GGA-PBEsol predicts that Ra2AuO3 (Immm, No. 71) has a mean atomic volume of 19.3 A^3/atom.

r²SCAN predicts that HfPdIn (P-62m, No. 189) has a mean atomic volume of 19.0 A^3/atom.

r²SCAN predicts that Mn3Ni (P6_3/mmc, No. 194) has a mean atomic volume of 10.3 A^3/atom.

GGA-PBEsol gives BaSrH2Br4 (Pm, No. 6) a mean atomic volume of 27.2 A^3/atom.

PET-OMat-S (machine-learned potential) gives Fe5CoRh2 (I4/mmm) a mean atomic volume of 12.7 A^3/atom.

MACE-MPA-0 (machine-learned potential) gives BaSrIr2O6 (P3m1, No. 156) a mean atomic volume of 14.7 A^3/atom.

r2SCAN+D3(BJ) gives ScSb3Se4S2 (Pm, No. 6) a mean atomic volume of 25.8 A^3/atom.

GGA-PBEsol gives Pt2NiPdGe2 (P-4m2) a mean atomic volume of 14.3 A^3/atom.

rev-vdW-DF2 gives Al3Sc6In2GaN12 (P-1, No. 2) a mean atomic volume of 10.8 A^3/atom.

r2SCAN+rVV10 gives rhombohedral CrCl3 a mean atomic volume of 22.0 A^3/atom. As measured, CrCl3 (P3212) has a volume of 22.60 Å³/atom (diffraction).

SevenNet-l3i5 (machine-learned potential) gives Pt3S4 (Pm-3n, No. 223) a mean atomic volume of 20.5 A^3/atom.

PET-OMat-S (machine-learned potential) predicts that Cr7NiMo8B8 (Cm) has a mean atomic volume of 10.8 A^3/atom.

PET-OMAD-S (machine-learned potential) predicts that Ba2CdAsBi (Cmc21) has a mean atomic volume of 35.0 A^3/atom.

GGA-PBEsol predicts that ZrHf4Co (P4/mmm, No. 123) has a mean atomic volume of 19.4 A^3/atom.

SevenNet-0 (machine-learned potential) gives CuGaAl (P4/nmm, No. 129) a mean atomic volume of 16.2 A^3/atom.

BLYP gives Cs2PdTe2 (C2/m, No. 12) a mean atomic volume of 43.2 A^3/atom.

r²SCAN predicts that NiPtAg4Cu10 (Pm, No. 6) has a mean atomic volume of 13.2 A^3/atom.

PET-OMat-S (machine-learned potential) gives ZrMn6AlIn5 (P-6m2, No. 187) a mean atomic volume of 17.3 A^3/atom.

SevenNet-l3i5 (machine-learned potential) gives VIrRhCo (P2/m) a mean atomic volume of 13.1 A^3/atom.

MACE-MPA-0 (machine-learned potential) gives CaZrP2O8 (C2/m) a mean atomic volume of 13.8 A^3/atom.

SevenNet-0 (machine-learned potential) gives PdAu5Cu8 (Cmmm, No. 65) a mean atomic volume of 14.4 A^3/atom.

r²SCAN predicts that Co8PdPtNi4 (Pm, No. 6) has a mean atomic volume of 11.5 A^3/atom.

GGA-PBEsol predicts that TiVRuSi2 (Pmc21) has a mean atomic volume of 13.8 A^3/atom.

HSE gives SrVAlS4 (P4/nbm, No. 125) a mean atomic volume of 24.2 A^3/atom.

HSE predicts that Be2MgZnGe4N8 (Pm, No. 6) has a mean atomic volume of 10.4 A^3/atom.

r2SCAN+rVV10 predicts that KBa2BiO5 (Immm, No. 71) has a mean atomic volume of 18.6 A^3/atom.

EAM (force field) predicts that Fe3Pd2Pt2Ni2 (Cm, No. 8) has a mean atomic volume of 12.6 A^3/atom.

MACE-MPA-0 (machine-learned potential) predicts that AgAuCu4Ga2Te8 (Imm2, No. 44) has a mean atomic volume of 28.6 A^3/atom.

rev-vdW-DF2 predicts that Al3TeSe3 (Pm, No. 6) has a mean atomic volume of 22.9 A^3/atom.

r²SCAN predicts that Ta2VCr (P4/mmm) has a mean atomic volume of 15.2 A^3/atom.

SevenNet-l3i5 (machine-learned potential) predicts that GaAl7Sb4As4 (Pmm2, No. 25) has a mean atomic volume of 27.1 A^3/atom.

PET-MAD-S 1.6 (machine-learned potential) gives Ba2Ag4Sn3Ge (Amm2, No. 38) a mean atomic volume of 26.1 A^3/atom.